DFT results

HSE run on trigonal K2Ba5Mg4Mn8As12 [P-3m1, trigonal] finished: theoretical VBM–CBM gap = 0.0 eV
r²SCAN run on hexagonal LaV3O9 [P63/m, hexagonal] finished: average volume per atom = 17 A^3/atom
r²SCAN run on 1:2 ordered perovskite barium zinc tantalate(0001) surface (remark: may be polar) finished: E_surf = 1.6 J/m2
GGA-PBEsol run on tetragonal Sc5Hf2Ta3Os10 [I4/mmm, tetragonal] finished: D_calc = 15.70 g/cm³, formation energy ΔE_cp relative to the most competing phases = -9 meV/atom, total DOS at the Fermi energy = 0.26 per eV per atom
G₀W₀@r²SCAN run on orthorhombic thorium ditelluride [Pnma, orthorhombic], start: r²SCAN finished: smallest direct energy gap from single-shot GW with r²SCAN orbitals and eigenvalues = 0.82 eV, difference between the direct and fundamental band gaps (G0W0 from r2SCAN) = 0.00 eV
r²SCAN run on cubic Mn7Co16OsSi8 [Fm-3m, cubic] finished: ΔH_f = -0.4 eV atom⁻¹
r²SCAN run on CrGe2 [P6222], no spin finished: average volume per atom = 14 A^3/atom
r²SCAN run on triclinic copper metavanadate(01-1) surface [P-1, triclinic] finished: valence band maximum below the vacuum level = 7.4 eV
r²SCAN run on Hf3Ge [I-4], (110) surface finished: work function φ = 3.5 eV
r²SCAN run on tetragonal BaRhCu2Al2 [P4/nmm, tetragonal] finished: ΔH_f = -0.4 eV atom⁻¹
r²SCAN run on triclinic Ba5Ru6O24 [P-1, triclinic] (remark: the magnetic order is undecided) finished: highest magnetic moment on any atom = 0.79 Bohr magnetons, spontaneous magnetization = 0.11 T, modulus of the electron spin polarization P(E_F) = 90 %, energy of the lowest non-ferromagnetic order relative to the ferromagnetic state = -1 meV per magnetic atom
r²SCAN+D4 run on trigonal La3GeTe2 [P-3m1, trigonal] finished: theoretical VBM–CBM gap = 0.0 eV
r²SCAN run on triclinic ordered Cu2Cd0.5Zn0.5GeO4 [P1, triclinic] finished: shear modulus of elasticity = 31 GPa, modulus of elasticity in tension = 84 GPa
r²SCAN run on tetragonal DyRe4Al8 [I4/mmm, tetragonal] finished: average volume per atom = 16 A^3/atom
r²SCAN run on Y2Zr7N10 [P-1] finished: magnetic moment = 0.0 μ_B/atom
RPBE run on Ni3P [I-4], (110) surface finished: nitrogen adsorption energy calculated with the RPBE functional = 1.14 eV, oxygen adsorption energy calculated with the RPBE functional = 1.03 eV, RPBE adsorption energy difference E_ads(N) − E_ads(O) = 0.11 eV
r²SCAN run on orthorhombic Pt3Ga2Si4(021) surface [Pmmn, orthorhombic] finished: work function φ = 4.8 eV
an estimate of Ce³⁺'s light (PBEsol ΔSCF and a learned potential's force constants, scaled to measurement) run on orthorhombic BaSrLaAlO5 [Pbcm, orthorhombic] finished: estimated Ce³⁺ 5d→4f emission energy = 2.61 eV
r²SCAN run on Rb2HfO3 [Cmcm], (110) surface finished: valence band maximum below the vacuum level = 3.3 eV
r²SCAN run on cubic SrZn12(310) surface [Fm-3c, cubic] finished: work function φ = 3.8 eV
HSE06+D3 run on orthorhombic thallium(I) iodide [Cmcm, orthorhombic] finished: theoretical min. direct gap = 2.55 eV, D_calc = 7.43 g/cm³; vs measured: band gap 2.8 eV, density 7.1 g/cm³ (yellow rhombic)
r²SCAN run on rhombohedral TlScO3 [R3c, rhombohedral] finished: bulk modulus B_0 = 157 GPa
r²SCAN+rVV10 run on CsInS2 [I4/mcm] finished: magnetic moment = 0.0 μ_B/atom
r²SCAN run on monoclinic ditellurium pentoxide [P21, monoclinic] finished: D_calc = 5.58 g/cm³, formation energy ΔE_cp relative to the most competing phases = -7 meV/atom, cohesive energy of the solid = 3.68 eV atom⁻¹; vs measured: density 5.69 g/cm³
GGA-PBEsol run on trigonal TaBe2C2 [P-3m1, trigonal], compare: mixture finished: V_0 (PBEsol) = 8.45 A^3/atom, formation energy calculated with the PBEsol functional = -0.373 eV atom⁻¹
r²SCAN run on monoclinic Ca7Mg16BeF48(20-1) surface [Cm, monoclinic] finished: E_surf = 0.5 J/m2
HSE06+D3 run on InNHCl [Pmn21] finished: theoretical min. direct gap = 3.25 eV, theoretical E_g (with SOC) = 3.13 eV, D_calc = 4.76 g/cm³, formation energy ΔE_cp relative to the most competing phases = 7 meV/atom
r²SCAN+rVV10 run on monoclinic Ba2H3(OH) [P21/m, monoclinic] finished: shear modulus of elasticity = 18 GPa, modulus of elasticity in tension = 46 GPa
HSE run on triclinic beryllium silicate [P-1, triclinic] finished: theoretical min. direct gap = 7.14 eV; vs measured: Be2SiO4 (R-3): band gap 8.5 eV (single crystal, 300 K, estimate from VUV reflection and luminescence excitation spectra)
a search for surface states (r²SCAN) run on Be4TeS3 [Pmn21], face: (1 0 0) finished: theoretical portion of the bandgap spanned by surface states = 0.18 eV, theoretical in-gap extent of occupied surface states above the bulk VBM = 0.00 eV, theoretical energy depth to which empty surface states extend into the bandgap = 0.18 eV
r²SCAN run on cubic Be3AsN [Pm-3m, cubic], neutral N vacancy defect (Vac_N) finished: total magnetic moment change ΔM upon vacancy formation = 0.00 Bohr magnetons
r²SCAN run on La5Zn3P3O5Br2 [P4/nmm] finished: magnetic moment = 0.0 μ_B/atom